Calculated properties

At the r2SCAN level, platinum digermanide (PtGe2) [Pnnm] shows a mean atomic volume of 18 Å^3/atom. In experiments on it, the volume is 17.39 Å³/atom (diffraction).
At the r2SCAN+rVV10, from the optical spectrum level, Nb8Fe [R-3] (wavelength: 633, thickness: 10) shows an intraband plasma energy ħω_p of 4.54 eV.
According to r2SCAN, ThNiSn [F-43m] has a ΔEf of -0.7 eV atom⁻¹.
At the r2SCAN level, Ga8BiAs7 [F-43m] shows a maximum directional lattice thermal conductivity at 300 K from the Boltzmann transport equation with r2SCAN of 18.58 W/(m K).
At the r2SCAN+DMFT at 600 K with J = 1.1 eV and a fixed double counting, paramagnetic, with an assumed rate for phonons level, Mn3Pd5 [Cmmm] (j: 1.1, double counting: fixed, bands: r2scan, kelvin: 600) shows a paramagnetic-state electrical resistivity at 600 K from dynamical mean-field theory of 62 μΩ-cm and a Seebeck coefficient S of the paramagnetic phase at T = 600 K from DMFT of 17.9 uV/K.
At the r2SCAN level, a (0001)-oriented surface of Mn3Ge2 [R-3m] shows a surface energy of 1.3 J/m2.
According to r2SCAN, TaNb2In [Cmmm] has a crystallographic density Dx of 10.60 g/cm³, an E_hull (compound itself excluded from the hull) of 52 meV per atom, an E_coh per atom of 5.83 eV atom⁻¹ and a density of states at the Fermi level of 0.83 per eV per atom.
At the OFR2 level, MnNi5 [Cmmm] shows a crystallographic density Dx of 8.97 g/cm³ and a density of states at the Fermi level of 0.76 per eV per atom.
According to r2SCAN, Sn3SiO8 [Immm] has a κL along a at 300 K (BTE, r2SCAN) of 22.56 W/(m K), a lattice thermal conductivity along the b axis at 300 K (BTE, r2SCAN) of 13.84 W/(m K), a c-axis κ_lat at 300 K from first-principles Boltzmann transport (r²SCAN) of 17.58 W/(m K), a mean free path above which phonons carry half of the heat at 300 K (Boltzmann transport, r²SCAN) of 55.2 nm, an average LTC at 300 K excluding isotope scattering, from r2SCAN Boltzmann transport calculations of 18.51 W/(m K) and a τ_4ph⁻¹/τ_tot⁻¹ for heat-carrying modes (r2SCAN-BTE, T = 300 K) of 4.8 %.
At the an optimally tuned hybrid (PBE-based) level, sulvanite copper niobium selenide shows a tuned amount of Fock exchange in the short range of 25.7 % and a spread of the Wannier function used for tuning of 2.59 Å².
According to r2SCAN, a (10-17)-oriented surface of Zr2Mo2C3 [R-3m] has a surface energy of 1.6 J/m2.
According to r2SCAN, a (110)-oriented surface of Ti2AlGe3 [Amm2] has a workfunction of 4.3 eV.